DFT results

Compound & Space group & System & Functional & Mean atomic volume [A^3/atom] & experimental value \\
\hline
strontium lead selenide (SrPbSe₂) & I4₁/amd & - & r2SCAN+rVV10 & 30 & - \\
BrCsI₅RbSn₂ & Pmc2₁ & - & r2SCAN+rVV10 & 43 & - \\
cesium silver iodide (Cs₂AgI₃) & Pnma & - & r2SCAN+rVV10 & 45 & volume = 45.63 Å³/atom (diffraction) \\
Rh5Cd2SiB2 & Pmc21 & - & r²SCAN & 13 & - \\
Tc-Pt compound TcPt₄ & P6₃/mmc & treated as non-magnetic & r²SCAN & 15 & - \\
K₃AgMg₄(AsO₄)₂(PO₄)₂·4H₂O & P1 & - & HSE06 & 12 & - \\
BCNb & Cmcm & - & r²SCAN & 9 & - \\
lithium lanthanum tungsten oxide (Li₃La₃W₂O₁₂) & Ia-3d & - & HSE06 & 13 & - \\